At the GGA-PBEsol level, the (0001) facet of MoPb₂ (P6₄22, #181) (5.0 Å film) shows a theoretical band gap of 0.00 eV. At the GGA-PBEsol level, the (010) facet of InGa₂P₂As (Cm, #8) (8.0 Å film) shows a theoretical band gap of 1.13 eV. At the r²SCAN+D3(BJ) level, the (001) surface of Mg2Ag (I4/mmm) (5.0 Å film) shows a theoretical band gap of 0.00 eV. According to PBE+D3, the (100) surface of lautite (CuAsS) (Pnma) (11.2 Å film) (remark: doubtful: the gap is so narrow that the bands may be crossed or inverted) has a theoretical band gap of 0.12 eV. According to HSE06@PBE, ordered GaSe₀.₅S₀.₅ (R3m, #160) has a theoretical band gap of 1.86 eV. According to HSE06@PBE, the (0001) facet of β-germanium nitride (7.8 Å film) has a theoretical band gap of 1.85 eV. At the GW (G0W0 from PBE) level, ordered PbZr₀.₅Ti₀.₅O₃ (Amm2, #38) shows a theoretical band gap of 2.64 eV. At the GGA-PBE level, the (001) surface of Ru (Fm-3m) (5.6 Å film) shows a theoretical band gap of 0.00 eV. Experimentally, bulk Ru (P63/mmc) has a band gap of 0 eV (a metal, no gap). According to DFT-LDA, Ga4Te3S (Cm) has a theoretical band gap of 0.43 eV. According to PBE0@PBE, ordered In₀.₅Al₀.₅GaO₃ (Cm, #8) has a theoretical band gap of 4.48 eV. According to PBEsol+D3(BJ), the (110) facet of cubic sodium bismuthide (8.1 Å film) has a theoretical band gap of 0.00 eV. Measurements on Na3Bi (6-layer polytype, P63/mmc) find a band gap of 0.07 eV (film, 4 layers, 4.5 K, scanning tunnelling spectroscopy). At the PBEsol0 level, ordered InBr₀.₂₅Cl₀.₂₅I₀.₅ (Cm, #8) shows a theoretical band gap of 1.83 eV.